First-principles data

- Ca₄PbGeO₈ [Cmmm]: r²SCAN atomic volume 13.3 Å³/atom
- Rb₂PBr₅, (100) thin film, thickness ≈ 12 Å, indices referred to the ordered cell: HLE17 theoretical minimum direct band gap 2.649 eV
- ZrV2Ga4 [I4/mmm]: HSE density of electronic states g(E) within roughly 0.4 eV on either side of the Fermi level 0.315 states/eV per atom, G_Hill 96.13 GPa, polycrystalline Young's modulus (Hill) 236.9 GPa, elastic stiffness c11 264.4 GPa, elastic stiffness c12 129.2 GPa, elastic stiffness c13 64.17 GPa
- MoCo2 [P63/mmc], (10-10) surface, 12.0 Å film: HSE theoretical energy gap 0.00 eV
- ε-GaSe, Au at the Se position (site 2 of 2), site fraction 1/16: LDA (remark: doubtful) net spin magnetisation per cell 0.219 μB, largest local spin magnetic moment μ_spin 0.030 μB
- ZrPd₂In, (110) thin film, around 7 Å in thickness: HSE density of electronic states g(E) within roughly 0.2 eV on either side of the Fermi level 0.411 states/eV per atom
- TiTa₂Nb₂C₄ [Cm]: HISS+SOC (remark: doubtful: it includes the strain energy of another functional's geometry) enthalpy of mixing ΔH_mix from the I4/m end members TiNb₄C₄ and TiTa₄C₄ -1.834 meV atom⁻¹
- FeAlO₄(110) surface [I4₁md], 8.7 Å thick: GGA-PBEsol (remark: not the ground state) largest local spin magnetic moment μ_spin 2.071 μB
- M-YTaO₄ [C2/c], Br at the O position (3-fold site), site fraction 1/16: GGA-PBEsol theoretical width of the largest electronic gap close to E_F 2.723 eV, theoretical energy gap between occupied and unoccupied states 0.160 eV; vs experiment: undoped YTaO4 (C2/c): optical gap 5.0 eV (single crystal, absorption edge from Tauc plots of polarized transmittance)
- NaBH₃ [P1̄]: r²SCAN+D3(BJ) atomic volume 9.1 Å³/atom
- VSiC₂ [P3m1]: r²SCAN density of electronic states g(E) within roughly 0.4 eV on either side of the Fermi level 0.354 states/eV per atom
- Sr2Ca2Bi2S [I4/mmm], (100) surface, 12.9 Å film: LDA work function φ 3.42 eV
- Ba₃Sr₃Ir₃AlGa₂ [Cm]: r²SCAN atomic volume 35.1 Å³/atom
- In₂S₃(112̄0) surface [R3̄c], 9.9 Å thick: MACE-MPA-0 (machine-learned potential) surface formation energy 0.40 J/m²
- Y₂Sc₃In₃N₈ [C2/m], Ge at the N position (site 3 of 5), site fraction 1/16: r²SCAN ΔE_sub 5.82 eV
- triclinic CuWO₄(110) surface, 3.4 Å thick: LDA (remark: not the ground state) density of electronic states g(E) within roughly 0.2 eV on either side of the Fermi level 0.422 states/eV per atom, largest local spin magnetic moment μ_spin 0.001 μB
- SrAu₂Cu(101̄0) surface [R3̄m], 7.7 Å thick: HSE theoretical energy gap 0.00 eV
- ZrS₂Br₂, neutral missing S atom (site 1 of 2) in a sheet, 30 atoms per supercell: r²SCAN (remark: doubtful) electron affinity 4.67 eV
- Sr₂TaNbO₆ [Fm3̄m]: mBEEF density of electronic states g(E) within roughly 0.4 eV on either side of the Fermi level 0.257 states/eV per atom
- Co₃Pd₂Ni₃ [P3m1]: GGA-PBEsol enthalpy of formation 0.08 eV per atom
- Ta2NbWIr [Fmm2]: r²SCAN theoretical energy gap 0.00 eV
- Ge: GGA-PBEsol density of electronic states g(E) within roughly 0.4 eV on either side of the Fermi level 0.042 states/eV per atom
- Zr₂Ta₂WC₅ [C2/m], B at the C position (next to 3 Ta and 3 Zr), site fraction 1/15: GGA-PBEsol ΔE_sub 0.51 eV
- Sc₈GaB₁₈ [C2/c], intermediate defect pair: GGA-PBEsol density of electronic states g(E) within roughly 0.4 eV on either side of the Fermi level 0.268 states/eV per atom, pair interaction energy E_int (negative values indicate attraction) 0.040 eV